compound & symmetry & case & theory & remark & result & measured \\
\hline
Sc-Ti-Mn compound ScTiMn$_4$ & F$\bar{4}$3m & - & LDA (VWN) & doubtful & net spin moment 0.55 μ_B/atom & - \\
scandium tantalum oxide (Sc$_3$TaO$_7$) & C222$_1$ & - & HSE06 & - & computed direct gap E$_g$,dir 5.155 eV & - \\
Sr2AsBr & #12 & - & r²SCAN & - & mean electronic dielectric constant ε$_∞$ 5.091; orientationally averaged refractive index in the long-wavelength limit 2.256 & - \\
Al$_4$P$_2$AsSb & P3m1 & - & PBEsol & - & elastic stiffness constant C$_{13}$ 37.33 GPa; elastic stiffness constant C$_{33}$ 147.8 GPa; elastic stiffness constant C$_{44}$ 29.28 GPa; Poisson's ratio ν$_H$ in the Hill approximation 0.280; theoretical Vickers hardness (H$_v$, empirical model) 5.597 GPa; longitudinal wave speed c$_L$ in a polycrystal 6.064 km/s & - \\
Ta-Ti-Mo compound Ta$_3$TiMo$_2$ & P4/mmm & - & r²SCAN & - & intrinsic resistivity at 300 K 27.6 micro-ohm cm & - \\
Cs3TlF4 & R3m & - & r²SCAN & - & mean electronic dielectric constant ε$_∞$ 2.543; orientationally averaged refractive index in the long-wavelength limit 1.595; double refraction (n$_e$ − n$_o$) 0.008 & - \\
ordered Cd$_{0.2}$Zn$_{0.8}$Te & P3m1 & - & r2SCAN+rVV10 & - & formation energy -0.51 eV per atom & - \\
Zr-Li-Pd-Ag compound Zr$_8$LiPdAg$_2$ & I4/mmm & +3% shear strain between [100] and [001] & HSE06 & - & computed energy band gap 0.00 eV & - \\
disodium peroxide & P6$_3$/mmc & - & LDA & - & static ε$_r$ 6.3 & - \\
Lu4Pd3PtBi4 & P-43m & - & HSE06 & - & G$_{VRH}$ 43.81 GPa; E$_{VRH}$ 113.3 GPa; elastic stiffness constant C$_{11}$ 142.2 GPa; elastic stiffness constant C$_{12}$ 65.80 GPa; elastic stiffness constant C$_{44}$ 48.02 GPa; Poisson's ratio ν$_H$ in the Hill approximation 0.293 & - \\
Mg-Zr-Ir-Cu compound MgZrIrCu & F$\bar{4}$3m & - & LDA & - & density of states within about 0.2 eV of the Fermi energy 0.641 states/eV per atom; average band velocity magnitude at E$_F$ 4.203 10⁵ m/s & - \\
BaCaCuAg & Amm2 & - & HSE06 & - & computed energy band gap 0.00 eV & - \\
magnesium metastannate & Pnma & - & HSE06 & - & computed energy band gap 4.06 eV & MgSnO3 (phase not stated): optical gap 3.38 eV (film, direct allowed, spray-deposited from 1:1 Mg:Sn solution, annealed at 500 C, Tauc plot) \\
dilithium metasilicate & Cc & - & r²SCAN & doubtful & direction-averaged hole mass m$_h$ (harmonic mean) 7.095 m0 & - \\
Mg-Cu-In compound MgCu$_2$In & P4/mmm & - & r²SCAN & - & density of states within about 0.2 eV of the Fermi energy 0.256 states/eV per atom; average band velocity magnitude at E$_F$ 10.77 10⁵ m/s; directionally averaged bare plasma frequency 7.865 eV; ħω_p,ab 7.496 eV; Drude plasma energy ħω_p along the c axis 8.556 eV; mean ρ$_0$ × λ over crystal directions 10.16 10⁻¹⁶ Ω m² & - \\
In$_5$NP$_2$As$_2$ & R3m & -2.4% biaxial strain in the (0001) plane & r²SCAN & - & ε$_⊥$ (normal to the (0001) plane) 1.442 % & - \\
TeO2 & C2 & - & r²SCAN & - & cell volume per atom 15.9 Å³ per atom & TeO2 (P41212): volume 14.66 Å³/atom (diffraction) \\
calcium magnesium selenide (CaMgSe$_2$) & R$\bar{3}$m & - & MGGAC & - & computed energy band gap 3.41 eV & - \\
YScAu2O6 & P2/m & - & vdW-DF-C09 & doubtful: it includes the strain energy of another functional's geometry & formation energy -1.94 eV per atom & - \\
barium palladium germanide (BaPdGe$_3$) & I4mm & -2% uniaxial strain along [110] & optB88-vdW & - & cell volume per atom 22.5 Å³ per atom & - \\
CdGa$_4$As$_4$Se & R3m & - & PBEsol & - & formation energy -0.35 eV per atom & - \\
VWS2Te2 & #187 & - & HSE06 & - & net spin moment 0.18 μ_B/atom & - \\
lanthanum rhodium hydride (LaRhH$_6$) & R$\bar{3}$m & - & PBEsol & - & computed direct gap E$_g$,dir 2.077 eV & - \\
Cd2SSe & P-4m2 & +4.5% biaxial strain in the (110) plane & GW (G0W0 from HSE06) & - & computed energy band gap 1.74 eV & - \\
silver gold aluminum sulfide (AgAuAl$_2$S$_4$) & I$\bar{4}$ & - & HSE06 & doubtful: the cell and its end members may not have kept one structure & E$_{mix}$ (ref. AgAlS$_2$ and AuAlS$_2$, both I$\bar{4}$2d) -0.395 meV atom⁻¹ & - \\
dehydroxylated pyrophyllite (Al2Si4O11) & P-1 & +2.25% biaxial strain in the (001) plane, other dimensions held & rVV10 & without LO-TO splitting & highest phonon wavenumber at q = 0 (without LO–TO splitting) 1032 1/cm & - \\
SnMo$_3$S$_2$Se$_6$ & P3m1 & - & PBEsol & - & density of states within about 0.4 eV of the Fermi energy 0.187 states/eV per atom & - \\
Sc-Ir-Ga compound Sc$_2$Ir$_3$Ga & R$\bar{3}$m & - & PBEsol & - & cell volume per atom 16.2 Å³ per atom & - \\
Ti2V2NiZn & I-4m2 & - & HSEsol & - & computed energy band gap 0.00 eV & - \\
KYSeS & C2/m & - & PET-OMat-S (machine-learned potential) & - & cell volume per atom 28.2 Å³ per atom & - \\
anhydrous magnesium sulfate & I4$_1$/amd & - & PET-OMat-S (machine-learned potential) & - & directionally averaged lattice thermal conductivity κ$_L$ at 300 K 2.526 W/mK; phonon thermal conductivity perpendicular to the c-axis at 300 K 2.242 W/mK; c-axis lattice thermal conductivity at 300 K 3.095 W/mK; average κ$_L$ at 300 K (isotopically pure) 2.546 W/mK & - \\
Ag3SF & R3 & - & SevenNet-0 (machine-learned potential) & - & elastic stiffness constant C$_{44}$ 7.29 GPa; Poisson's ratio ν$_H$ in the Hill approximation 0.406; longitudinal wave speed c$_L$ in a polycrystal 2.854 km/s; polycrystalline transverse sound velocity 1.136 km/s; Debye temperature from elastic constants 140.9 K & - \\